Compound; Symmetry; Case; Method; Remark; Result; measured
YZrIr2Al; I-4m2; -2.4% uniaxial strain along [001]; HSE06; -; volume 19.7 Å3/atom; -
AgCs5O2Te; P4/mmm; -; MACE-MPA-0 (machine-learned potential); -; "G_Hill 7.80 GPa; E_VRH 20.52 GPa; elastic modulus C11 30.79 GPa; elastic modulus C12 11.64 GPa; elastic modulus C13 11.38 GPa; elastic modulus C33 37.24 GPa"; -
Y4SiSeS2; P2/m; -; HSE06; -; average DOS within approximately ±0.2 eV of the Fermi level 0.277 states/eV per atom; -
CdPb5S5Se; P3m1; ε_[0001] = +1%, uniaxial; PBEsol; -; calculated bandgap 0.30 eV; -
PtSrBa; I4mm; fixed BaSrCu cell; HSE06; -; calculated bandgap 0.00 eV; -
zinc-blende InSb; F-43m; -; vdW-DF3-opt1; -; volume 34.9 Å3/atom; volume 33.98 Å³/atom (diffraction)
Sc2SbBi; P6_3/mmc; under an applied pressure of 1.5 GPa; LAK; -; volume 27.0 Å3/atom; -
GaCu2Zr; Fm-3m; -; OFR2; -; formation energy from the elements -0.32 eV/atom; -
Na2CdSnTe4; I-4; -; PBEsol; -; volume 37.3 Å3/atom; -
Lu2SiSe; P4/mmm; -; PBEsol; without LO-TO splitting; highest-frequency Γ mode without LO–TO splitting 297 cm⁻¹; -
CuIrW2; Cmmm; -; PBEsol; -; "lowest zone-center optical phonon frequency (negative if imaginary) 63.92 cm⁻¹; total EPC strength λ 0.491; mean free path le of conduction electrons at room temperature 6.527 nm"; -
GaPd2Pt; P4/mmm; -; HSE06; -; bulk modulus B0 193 GPa; -
SnSi2Ge2; Cm; -; HSE06; -; calculated bandgap 0.80 eV; -
AgCu3Cs4Po4; I-42m; -; PET-MAD-S 1.6 (machine-learned potential); -; highest Γ-point phonon frequency of the simulation cell 112.0 cm⁻¹; -
SnCdPb2Se4; R3m; ε_[0001] = -0.8%, uniaxial; HSE06; -; calculated bandgap 0.63 eV; -
IrSrLiH6; F-43m; -; SevenNet-l3i5 (machine-learned potential); -; volume 11.0 Å3/atom; -
rhombohedral In2ZnS4; -; +0.5% (0001) biaxial strain; rVV10; -; "energy relative to the unstrained structure 0.420 meV per atom; mean in-plane normal stress in the tension-positive convention 0.558 GPa"; -
ZrPtSn; F-43m; -1.5% uniaxial strain along [001]; BEEF-vdW; -; calculated bandgap 0.87 eV; -
Cu2BaP2; P4/nmm; -; PET-OMat-S (machine-learned potential); -; bulk modulus B0 74 GPa; -
Au6VTa; Cmmm; -; BEEF-vdW; -; "average DOS within approximately ±0.2 eV of the Fermi level 0.732 states/eV per atom; DOS spin polarization near EF 50.94 %; largest atomic spin magnetic moment 2.466 μB"; -
RhSrP; P-6m2; -; r2SCAN; -; "mass density 5.707 g/cm³; average nearest-neighbor distance ⟨dNN⟩ 2.636 Å; cell parameter a 4.017 Å; unit cell dimension c 4.611 Å; mean distance between the rhodium site and the 3 closest atoms 2.319 Å"; -
In2AgZr; P4/mmm; -; PBEsol; -; "average DOS within approximately ±0.2 eV of the Fermi level 0.384 states/eV per atom; average Fermi velocity 5.763 10⁵ m/s; G_Hill 50.69 GPa; E_VRH 130.3 GPa; elastic modulus C11 152.3 GPa; elastic modulus C12 72.45 GPa"; -
L10 PtCo; -; ε_[110] = +2.4%, uniaxial; LAK; -; total magnetic moment per atom 1.24 Bohr magnetons per atom; unstrained PtCo (P4/mmm): net moment 1.2 μB/atom
Zn7Se5Te2; R3m; -; HSEsol; -; calculated bandgap 1.38 eV; -